According to PBE, ordered Nb₀.₅Ta₀.₅Mo [Fm3̄m] has an atomic volume of 17 Å3/atom.
At the LDA level, ZrCoAs [F-43m] shows an atomic volume of 16 Å3/atom.
According to PET-OMat-S (machine-learned potential), tetragonal F₂Mg (P = 2 GPa) has an atomic volume of 11 Å3/atom. When F2Mg (P42/mnm) at ambient pressure is measured, the volume is 10.87 Å³/atom (diffraction).
According to PBEsol, AlB2-type B₂Ti has an atomic volume of 8 Å3/atom. Experimentally, it has a volume of 8.55 Å³/atom (diffraction).
At the LDA level, L12 Pt₃Sc [Pm3̄m] (under uniaxial strain of +4.5% in the [001] direction) shows an atomic volume of 15 Å3/atom. Experimentally, unstrained Pt3Sc (Pm-3m) has a volume of 15.45 Å³/atom (diffraction).
At the PBEsol level, AlB2-type B₂Sc shows an atomic volume of 10 Å3/atom. As measured, it has a volume of 10.08 Å³/atom (diffraction).
At the PBEsol level, ordered Sc₀.₅In₀.₅N [P4/nmm] shows an atomic volume of 12 Å3/atom.
According to GFN1-xTB (tight binding), Al₂As₃Ga [P3m1] has an atomic volume of 22 Å3/atom.
At the optB86b-vdW level, AsB₂N [P4̄m2] (biaxial ε∥ = +2%, (001) plane) shows an atomic volume of 10 Å3/atom.
At the PBE level, rock-salt ScP [Fm-3m] shows an atomic volume of 19 Å3/atom. Experiment gives ScP (Fm-3m) a volume of 18.74 Å³/atom (diffraction).
According to SCAN, rocksalt PbSe [Fm3̄m] (biaxial ε∥ = -0.5%, (111) plane) has an atomic volume of 29 Å3/atom. Measurements on unstrained PbSe (Fm-3m) find a volume of 28.67 Å³/atom (298 K, diffraction).
At the PET-MAD-S 1.6 (machine-learned potential) level, hexagonal close-packed Li (under uniaxial strain of -3% in the [0001] direction) shows an atomic volume of 21 Å3/atom. Experimentally, unstrained Li (P63/mmc) has a volume of 21.34 Å³/atom (78 K, diffraction).